Formula & Space group & experiment & Functional & Remark & Volume [Å³ per atom] \\
\hline
HfZn$_2$O$_4$ & C2/m & - & WC & - & 13 \\
TiZr$_3$Se$_8$ & R$\bar{3}$m & - & rev-vdW-DF2 & - & 25 \\
Ti$_2$ZrHfMg$_4$O$_{12}$ & R3 & - & SevenNet-0+D3(BJ) (machine-learned potential) & - & 11 \\
Mg$_3$SrBa$_4$Si$_4$ & Pm & - & GGA-PBEsol & - & 29 \\
Ti6C2N & P42/mnm & - & HSE12s & - & 13 \\
GaNbO$_4$ (gallium orthoniobate) & C2/m & GaNbO4 (C2): volume 12.59 Å³/atom (diffraction) & HSE06 hybrid DFT & - & 12 \\
GaVO$_4$ (gallium orthovanadate) & P2/c & - & HSE06 hybrid DFT & - & 10 \\
W$_4$LuY$_3$N$_{12}$ & C2 & - & HSE06 hybrid DFT & - & 15 \\
Al$_6$B$_2$N$_2$AsP$_5$ & P1 & - & GGA-PBEsol & doubtful: it relaxed to a cell whose proportions differ from the given one's by over 8% & 16 \\
Cu$_2$SnS$_3$ (dicopper tin trisulfide) & Imm2 & Cu2SnS3 (Cc): volume 20.11 Å³/atom (diffraction) & HSE06 hybrid DFT & - & 20 \\
Zn$_6$CuZr$_2$ & P$\bar{3}$m1 & - & r2SCAN+SOC & - & 16 \\
GaAl$_5$In$_2$TeSe$_3$S$_4$ & Cm & - & HSE06+D3 & - & 25 \\
Sc2NS & P63/mmc & - & r2SCAN+D3(BJ) & - & 14 \\
L-Mg$_2$NF & - & volume 11.00 Å³/atom (diffraction) & r2SCAN meta-GGA & - & 11 \\
SrHN & Cmcm & - & MACE-MPA-0 (machine-learned potential) & - & 15 \\
Ni$_5$PdTe$_3$Se$_5$ & Cm & - & MACE-MPA-0 (machine-learned potential) & - & 20 \\
NiCoRuFe & Fmmm & - & GGA-PBEsol & - & 11 \\
RuCr & Pm$\bar{3}$m & - & SevenNet-l3i5 (machine-learned potential) & - & 13 \\
FrAt (francium astatide) & Pm$\bar{3}$m & - & GGA-PBEsol & - & 51 \\
YPd2Si & Pnma & - & r2SCAN meta-GGA & - & 18 \\
Ni$_4$TaP$_2$ & P4$_2$/mnm & - & MACE-MPA-0 (machine-learned potential) & - & 12 \\
Cu$_4$NiPd & P4/mmm & - & PET-OMat-S (machine-learned potential) & - & 12 \\
Co$_2$Ge$_3$O$_8$ & C2/m & - & rigid-ion Morse (force field) & - & 11 \\
Au$_2$WTa$_5$ & P$\bar{4}$m2 & - & r2SCAN meta-GGA & - & 17 \\